- SnCdO2 (space group Cm), -1% biaxial strain in the (010) plane: r2SCAN+rVV10 theoretical smallest direct gap 1.223 eV
- 3C-SiC, uniaxial strain ε = +1.2% along [001]: LDA electron effective mass 0.29 electron masses; vs measured: unstrained SiC (3C, F-43m): electron mass 0.32 m_e (conductivity)
- AlN (space group F-43m), +1% biaxial strain in the (111) plane: PBE+D3(BJ)-ATM volume 10.6 Å³ per atom; vs measured: unstrained AlN (P63mc): volume 10.43 Å³/atom (diffraction)
- GaN, keeping the AlN lattice: LDA static dielectric constant 8.9; vs measured: unstrained GaN (hexagonal, P63mc): static permittivity 9 (298 K)
- Si4C (space group Cm), (0001) in-plane biaxial strain of +0.5%: r²SCAN volume 16.1 Å³ per atom
- CsCl-type LiAu (space group Pm-3m): LAK volume 16.5 Å³ per atom
- SrCaSn2O6 (space group P4/mmm): r²SCAN (remark: doubtful: it includes the strain energy of another functional's geometry) formation energy -2.45 eV per atom
- W2NbCN2 (space group Pm): LAK theoretical band gap 0.00 eV